DFT results

We ran DFT-PBE on Cs2PtAuO6 (Fm-3m) (external pressure of 20 GPa) and found that its density of states within about 0.2 eV of the Fermi energy is 0.936 states/eV per atom.
Experimentally, CoPt (P4/mmm) has an ordered moment of 1.7 μB (powder, for Co, neutron diffraction). When L11 CoPt is calculated with DFT-r2SCAN, the density of states within about 0.2 eV of the Fermi energy is 0.864 states/eV per atom, the avg. Fermi velocity vF is 4.459 10⁵ m/s, the DOS spin polarization near EF is -62.31 % and the maximum local spin moment is 2.017 Bohr magnetons.
We ran DFT-PBE on Ni4GeSi3 (Pm) (+3% biaxial strain parallel to (001), zero out-of-plane strain) and found that its density of states within about 0.2 eV of the Fermi energy is 0.287 states/eV per atom, its strain energy Es is 24.61 meV per atom and its direction-averaged in-plane stress σip (positive for tension) is 9.661 GPa.
We ran DFT (LDA) on InAs (indium monoarsenide) (C2/m) (constrained to the InSb lattice) and found that its density of states within about 0.2 eV of the Fermi energy is 0.688 states/eV per atom and its avg. Fermi velocity vF is 7.886 10⁵ m/s.
We ran DFT-PBEsol on BaCd4La (F-43m) (+1.5% [001] uniaxial strain) and found that its density of states within about 0.2 eV of the Fermi energy is 0.689 states/eV per atom, its strain energy Es is 0.921 meV per atom and its axial stress under uniaxial loading (tensile positive) is 0.886 GPa.
We ran DFT (LDA) on SnSi2CGe2 (P3m1) (at 2 GPa) and found that its density of states within about 0.2 eV of the Fermi energy is 0.297 states/eV per atom.
When ScVS2Se2 (P3m1) is calculated with r2SCAN+rVV10, the density of states within about 0.2 eV of the Fermi energy is 0.267 states/eV per atom, the DOS spin polarization near EF is 14.69 % and the maximum local spin moment is 0.938 Bohr magnetons.
We ran DFT-PBE on NiCu (P-6m2) (remark: doubtful) and found that its density of states within about 0.2 eV of the Fermi energy is 0.821 states/eV per atom.
When CoNi3Si4 (Pm) is calculated with DFT-PBEsol, the density of states within about 0.2 eV of the Fermi energy is 0.265 states/eV per atom.
In the lab, unstrained LaMnSi2 (TbFeSi2 type, Cmcm) shows an ordered moment of 2.07 μB (for Mn, neutron diffraction). When LaMnSi2 (Cmcm) (+2% biaxial strain parallel to (010), zero out-of-plane strain) is calculated with DFT-PBEsol, the density of states within about 0.2 eV of the Fermi energy is 0.494 states/eV per atom, the DOS spin polarization near EF is -26.41 %, the maximum local spin moment is 1.775 Bohr magnetons, the strain energy Es is 12.32 meV per atom and the direction-averaged in-plane stress σip (positive for tension) is 5.187 GPa.
We ran DFT-PBE on NbVAsP (Imm2) and found that its density of states within about 0.2 eV of the Fermi energy is 0.331 states/eV per atom and its avg. Fermi velocity vF is 2.526 10⁵ m/s.
When SnGePb6 (P-42m) ((001) in-plane biaxial strain of +1.5%) is calculated with DFT-PBEsol, the density of states within about 0.2 eV of the Fermi energy is 0.260 states/eV per atom.
When LaB6 (lanthanum hexaboride) (Pm-3m) ((001) in-plane biaxial strain of +1.5%) is calculated with vdW-DF-cx, the density of states within about 0.2 eV of the Fermi energy is 0.133 states/eV per atom.
We ran DFT-PBE on CuAlO2 (copper aluminum dioxide) (I-42d) (remark: doubtful) and found that its density of states within about 0.2 eV of the Fermi energy is 0.068 states/eV per atom.
When Hf2ZrMoSi4 (Pmmm) is calculated with PW91, the density of states within about 0.2 eV of the Fermi energy is 0.572 states/eV per atom.
When CoNiGe4 (R-3m) (+1% uniaxial strain along [0001]) is calculated with DFT-PBE, the density of states within about 0.2 eV of the Fermi energy is 0.325 states/eV per atom.